At the SCAN level, bcc Sn (space group Im-3m, No. 229) (at 4.5 GPa) shows an average volume per atom of 24.8 Å³ per atom. In the lab, Sn (I41/amd) at ambient pressure shows a volume of 27.05 Å³/atom (diffraction). At the rev-vdW-DF2 level, W3Se2Te4 (space group P-6m2) shows an average volume per atom of 24.6 Å³ per atom. At the DFT (r2SCAN) level, Au$_{2}$Ag$_{3}$ (space group R-3m, No. 166) shows an average volume per atom of 17.4 Å³ per atom. According to DFT-LDA, SnC (space group P6$_{3}$mc, No. 186) (-0.8% uniaxial deformation along [11-20]) has an average volume per atom of 15.8 Å³ per atom. At the MS2 level, NiAs-type NbS (space group P63/mmc) (at 5 GPa) shows an average volume per atom of 15.3 Å³ per atom. In the lab, NbS (P63/mmc) at ambient pressure shows a volume of 15.42 Å³/atom (diffraction). According to r2SCAN+D3(BJ), W$_{4}$Te$_{7}$S (space group Pm, No. 6) has an average volume per atom of 25.1 Å³ per atom. At the hybrid DFT (HSE06) level, SbPSe (space group P4/nmm, No. 129) (remark: doubtful: it relaxed to a cell whose proportions differ from the given one's by over 8%) shows an average volume per atom of 23.8 Å³ per atom. At the r2SCAN+D3(BJ) level, C$_{4}$Br$_{4}$S$_{3}$ (space group P-1, No. 2) ((010)-plane biaxial strain: +0.75%) shows an average volume per atom of 23.0 Å³ per atom. At the hybrid DFT (HSE06) level, MnSnF6 (space group P-1) shows an average volume per atom of 16.2 Å³ per atom. Experimentally, MnSnF6 (R-3) has a volume of 14.93 Å³/atom (diffraction). According to SCAN+rVV10, Zr$_{3}$PtGa$_{5}$ (space group P-62m, No. 189) has an average volume per atom of 17.0 Å³ per atom. According to vdW-DF, HfNb2WC3 (space group R3m) (at 6 GPa) has an average volume per atom of 12.6 Å³ per atom. According to r2SCAN+D3(BJ), RuO$_{4}$ (space group C2/c, No. 15) ((001)-plane biaxial strain: +1%) has an average volume per atom of 14.8 Å³ per atom. According to DFT (PBEsol), B2 CoGa (space group Pm-3m, No. 221) ((111)-plane biaxial strain: +1.5%) has an average volume per atom of 11.7 Å³ per atom. Experiment gives unstrained CoGa (Pm-3m) a volume of 11.98 Å³/atom (diffraction). According to rVV10, CO$_{2}$ (space group P4$_{2}$/mnm, No. 136) (at 4 GPa) has an average volume per atom of 11.3 Å³ per atom. When CO2 (Pa-3) at ambient pressure is measured, the volume is 14.82 Å³/atom (150 K, diffraction). At the DFT (PBEsol) level, RbAuSe (space group Cmcm, No. 63) ((001)-plane biaxial strain: -2%) shows an average volume per atom of 31.3 Å³ per atom. As measured, unstrained RbAuSe (Cmcm) has a volume of 31.76 Å³/atom (diffraction). At the DFT (r2SCAN) level, CdSnZn$_{2}$Te$_{4}$ (space group I-4, No. 82) ((001)-plane biaxial strain: -0.75%) shows an average volume per atom of 33.9 Å³ per atom. According to hybrid DFT (HSE06), Mg$_{2}$AgCl$_{5}$ (space group Cmcm, No. 63) has an average volume per atom of 23.4 Å³ per atom. According to SevenNet-l3i5+D3(BJ) (machine-learned potential), InGaPSb (space group R3m) (-1.5% uniaxial strain along [11-20]) has an average volume per atom of 26.9 Å³ per atom. According to DFT (PBEsol), Sr$_{2}$CoB$_{2}$O$_{6}$ (space group C2/m, No. 12) has an average volume per atom of 11.2 Å³ per atom. At the HISS level, La$_{2}$Au$_{6}$Si (space group P-3m1, No. 164) shows an average volume per atom of 21.4 Å³ per atom. At the TM level, Hf$_{3}$ZrO$_{8}$ (space group Amm2, No. 38) shows an average volume per atom of 11.1 Å³ per atom. According to TM, Y$_{3}$SiC (space group Pm-3m, No. 221) has an average volume per atom of 21.7 Å³ per atom. According to PET-OMat-S (machine-learned potential), Lu$_{6}$P$_{2}$SbAs$_{3}$ (space group Cm, No. 8) has an average volume per atom of 23.3 Å³ per atom. According to PET-MAD-S 1.6 (machine-learned potential), PtPdSb$_{4}$ (space group Imma, No. 74) (remark: doubtful: it relaxed to a cell whose proportions differ from the given one's by over 8%) has an average volume per atom of 24.2 Å³ per atom. At the DFT (r2SCAN) level, Pt$_{2}$GeSi (space group P4/nmm, No. 129) shows an average volume per atom of 15.3 Å³ per atom. According to MACE-MPA-0 (machine-learned potential), AgNi$_{2}$AlTe$_{4}$ (space group I-42m, No. 121) has an average volume per atom of 27.3 Å³ per atom. At the PET-MAD-S 1.6 (machine-learned potential) level, Ba2ScBiO6 (space group Fm-3m) shows an average volume per atom of 14.7 Å³ per atom. At the DFT (r2SCAN) level, Hf$_{2}$LiNi$_{3}$Al$_{2}$ (space group P3m1, No. 156) shows an average volume per atom of 14.5 Å³ per atom. At the rev-vdW-DF2 level, SeO2 (space group Pmc21) (+1.5% biaxial strain in the (100) plane) (remark: doubtful: it relaxed to a cell whose proportions differ from the given one's by over 8%) shows an average volume per atom of 14.6 Å³ per atom. In experiments on unstrained SeO2 (P42/mbc), the volume is 14.75 Å³/atom (286 K, diffraction). According to SevenNet-l3i5 (machine-learned potential), TiAu6Zn (space group P4/mmm) has an average volume per atom of 17.5 Å³ per atom. According to EAM (force field), Ti2FePd9 (space group P4/mmm) has an average volume per atom of 15.1 Å³ per atom. At the DFT (PBEsol) level, PuGaSn (space group P6/mmm, No. 191) shows an average volume per atom of 22.1 Å³ per atom.